First-principles data

Task: estimate the HSE06 hybrid DFT result for Ti2CoSb (P21/m).
Answer: cell volume per atom 16.8 Å3/atom

Task: estimate the r2SCAN meta-GGA result for Sc4HfNi5 (P4/mmm, tetragonal).
Answer: cell volume per atom 15.7 Å3/atom

Q: What does r2SCAN meta-GGA give for Hf2ZrGeO8 (Cmmm, orthorhombic)?
A: The cell volume per atom is 11.7 Å3/atom.

Q: What does SevenNet-l3i5 (machine-learned potential) give for Rb2LiCrI6 (P-3m1, trigonal)?
A: The cell volume per atom is 39.9 Å3/atom.

Task: estimate the DFT-LDA result for Sc2AsTe (R-3m) (+2% uniaxial strain along [11-20]).
Answer: cell volume per atom 21.6 Å3/atom

Q: What does PET-MAD-S 1.6 (machine-learned potential) give for CuAu3Ag2In4Sn2 (Pmm2, orthorhombic)?
A: The cell volume per atom is 22.3 Å3/atom.

Q: What does r²SCAN+rVV10 give for AlBNSb (P3m1) (at 2 GPa)?
A: The cell volume per atom is 14.5 Å3/atom.

Q: What does r2SCAN meta-GGA give for SrCaIrPtSn4 (Amm2, orthorhombic) (+1% biaxial strain in the (001) plane)?
A: The cell volume per atom is 23.9 Å3/atom.

Task: estimate the PET-OMat-S (machine-learned potential) result for Ge2Si3C2 (R3m, rhombohedral).
Answer: cell volume per atom 15.2 Å3/atom

Task: estimate the SevenNet-l3i5 (machine-learned potential) result for CsSrBi (P4/nmm) (at 3 GPa).
Answer: cell volume per atom 43.0 Å3/atom

Task: estimate the DFT (PBEsol) result for Al2B4As3PSb2 (Cm) (+1.5% uniaxial strain along [010]).
Answer: cell volume per atom 17.8 Å3/atom

Task: estimate the rev-vdW-DF2 result for Bi4As2Se3 (P-3m1, trigonal) (+0.75% uniaxial strain along [1-100]).
Answer: cell volume per atom 28.2 Å3/atom

Task: estimate the r2SCAN meta-GGA result for Ti7CoCu8 (Pmm2, orthorhombic) (+3% uniaxial strain along [001]).
Answer: cell volume per atom 13.8 Å3/atom

Q: What does WC give for L10 iron platinum (P4/mmm, tetragonal) (at 4 GPa)?
A: The cell volume per atom is 13.3 Å3/atom.
When FePt (P4/mmm) at ambient pressure is measured, the volume is 13.70 Å³/atom (diffraction).

Q: What does rev-vdW-DF2 give for Ge3SiC4 (P-6m2)?
A: The cell volume per atom is 15.2 Å3/atom.

Task: estimate the DFT (PBEsol) result for Zr2NiGeSi (C2/m, monoclinic) (-2.4% biaxial strain in the (001) plane).
Answer: cell volume per atom 15.6 Å3/atom